Calculated properties

PET-MAD-S 1.6 (machine-learned potential) gives HfN6NbTi2Zr2 in Amm2 an E_form of -1.80 eV per atom.

PBEsol predicts that the (110) face of cubic indium mononitride (3.5 Å film) has a CBM depth below vacuum of 4.36 eV. As measured, InN (P63mc) has an electron affinity of 5.7 eV.

PBEsol gives Te substituting for Se (next to 3 Mo) in WMoSe4 in P-6m2 (1 in 16) a theoretical widest gap in the density of states around EF of 0.719 eV and a theoretical energy separation between the highest filled and lowest empty states of 0.719 eV. In the lab, Mo0.5W0.5Se2 (monolayer, P63/mmc) shows an optical gap of 1.57 eV (monolayer, 300 K, photoluminescence).

rSCAN predicts that a substitutional bismuth impurity at the tellurium site (Bi_{Te}) in a sheet of gallium monotelluride (1 in 18) has a maximum local spin moment of 0.144 μ_B.

LDA predicts that the (001) face of MoSi4Ti in P2/c (8.9 Å film) (remark: doubtful: it includes the strain energy of another functional's geometry) has a surface formation energy of 2.25 J m⁻².

PBEsol predicts that AuZn in P63/mmc has a volume of 18.0 A^3/atom. Experimentally, AuZn (Pm-3m) has a volume of 16.23 Å³/atom (diffraction).

HSE06@PBE predicts that the (11-20) face of AlGaO3 in R-3 (7.4 Å film) has a CBM depth below vacuum of 4.49 eV.

PBE+D3 gives Bi4Se5Te in C2/m a theoretical band gap Eg of 0.28 eV.

PBEsol gives GaO4TlZn in R3m an electron effective mass m* of 0.12 mₑ.

HSE06@PBE predicts that the (100) face of ordered Ga0.6Al0.4P0.8As0.2 in Imm2 (7.9 Å film) has a CBM depth below vacuum of 3.86 eV.

PET-OMat-S (machine-learned potential) gives zinc-blende Si0.5Ge0.5 a longitudinal wave velocity of the polycrystalline aggregate of 6.134 km/s, a S-wave velocity of the polycrystalline material of 3.737 km/s and a θD from elastic constants of 438.9 K.

WC gives the (11-20) surface of SnSi3 in R3m (4.0 Å film, hydrogen-capped) a theoretical band gap Eg of 2.02 eV.

MACE-MPA-0 (machine-learned potential) predicts that a neutral zinc vacancy defect (Vac_{Zn}) (site 2 of 3) in ordered Mg0.5Zn0.5O in P3m1 (36-atom cell, from the pure elements) has an E_f of 4.39 eV.

PBEsol predicts that the (100) face of MoSi2-type CuHf2 in I4/mmm (6.3 Å film) has a mean nearest-neighbour (NN) spacing of 2.716 angstrom, a z_max − z_min of the slab's atomic positions of 4.574 angstrom and a minimum interatomic distance of 2.692 angstrom.

r2SCAN+D3(BJ) predicts that a two-dimensional crystal of BiI6Sb in R3 (1 layer) has a CBM depth below vacuum of 3.83 eV.

PBEsol predicts that neutral antisite germanium on the magnesium sublattice (Ge_{Mg}) in magnesium germanium nitride in P3m1 (under +1.6% of biaxial strain in the (0001) plane (on the ordered crystal's own axes), 36-atom cell) has a mean outward NN displacement Δr around the defect of -0.145 angstrom and a maximum host-atom displacement of 0.168 angstrom.

PBE gives a (001)-oriented slab of ordered Hf0.5Zr0.5O2 (about 7 Å thick ({100} on the underlying tetragonal axes)) a theoretical band gap Eg of 3.71 eV.

r2SCANh predicts that NbO5Ta in P2/m has a theoretical widest gap in the density of states around EF of 3.916 eV and a theoretical energy separation between the highest filled and lowest empty states of 3.916 eV.

PBE+D3 predicts that the (0001) face of α-quartz germanium(IV) oxide in P3221 (7.6 Å film) has a theoretical band gap Eg of 2.41 eV. Experiment gives bulk GeO2 (hexagonal, quartz type, P3121) a band gap of 6.6 eV.

r2SCAN gives a substitutional lithium impurity at the magnesium site (Li_{Mg}) in B4HfMg in Pmmm (1 in 4) a lattice parameter a of 3.112 angstrom, a b-axis lattice constant of 3.475 angstrom, a lattice constant c of 5.341 angstrom, a ⟨dNN⟩ (dopant site, 12-fold coordination) of 2.488 angstrom and a ΔV_atom/V_atom of -0.731 %.

PBEsol gives ordered Si0.5Ge0.25Sn0.25 in P3m1 an electronic density of states near the Fermi level (within about 0.4 eV) of 0.097 states/eV per atom.

PBE predicts that CGeSi10Sn8 in P1 has a volumetric mass density of 4.423 g/cm3, a mean nearest-neighbour (NN) spacing of 2.376 angstrom, a lattice parameter a of 7.111 angstrom, a b-axis lattice constant of 7.123 angstrom, a lattice constant c of 10.92 angstrom and a mean interatomic distance between germanium and its 4 nearest neighbouring atoms of 2.531 angstrom.

r2SCAN gives N3VZr2 in P-3m1 an electronic density of states near the Fermi level (within about 0.4 eV) of 0.465 states/eV per atom, a degree of spin polarisation around EF of 29.19 % and a maximum local spin moment of 1.120 μ_B.

PBEsol predicts that the (100) face of CaGeHNi in P4/nmm (7.9 Å film) has an electronic density of states near the Fermi level (within about 0.2 eV) of 0.200 states/eV per atom.

PBE gives ordered Na2Si0.5Ge0.5O3 in Cm a lattice parameter a of 6.234 angstrom, a b-axis lattice constant of 10.79 angstrom, a lattice constant c of 4.945 angstrom, a volumetric mass density of 2.881 g/cm3, a mean nearest-neighbour (NN) spacing of 1.896 angstrom and a conventional-cell β of 90.12 deg.

PBE0 gives GeHfO8TiZr in I-4 (remark: doubtful: it includes the strain energy of another functional's geometry) an excess enthalpy over a mechanical mixture of I-4 HfZr2TiO8 and I-4 HfGe2TiO8 of -58.54 meV/atom.

r2SCAN gives the (001) face of strontium hafnium oxide in Pnma (11.5 Å film) a mean nearest-neighbour (NN) spacing of 2.110 angstrom, a z_max − z_min of the slab's atomic positions of 10.48 angstrom and a minimum interatomic distance of 1.925 angstrom.

PBE+D3(BJ) gives ordered W0.25Mo0.75S2 in Pm a volume of 17.2 A^3/atom.

MACE-MPA-0 (machine-learned potential) gives a neutral Li vacancy (next to 4 Au and 4 Li) in Li2AuGe in F-43m (32-atom cell, from the pure elements) an E_f of 1.01 eV.

PW91 predicts that the (110) surface of chalcopyrite CuInSe2 in I-42d (6.2 Å film) (remark: doubtful: it includes the strain energy of another functional's geometry) has a surface formation energy of 0.32 J m⁻².

HSE06@PBE predicts that a neutral O vacancy in Na2MoO4 in Fd-3m (28-atom cell) has a theoretical widest gap in the density of states around EF of 3.241 eV and a theoretical energy separation between the highest filled and lowest empty states of 2.766 eV. In the lab, undoped Na2MoO4 (Fd-3m) shows an optical gap of 4.57 eV (absorption edge from [F(R)hv]^2 plot, UV-Vis diffuse reflectance).

PET-MAD-S 1.6 (machine-learned potential) predicts that the (11-20) surface of LiSbTe2 in P-3m1 (4.3 Å film) has a surface formation energy of 0.24 J m⁻².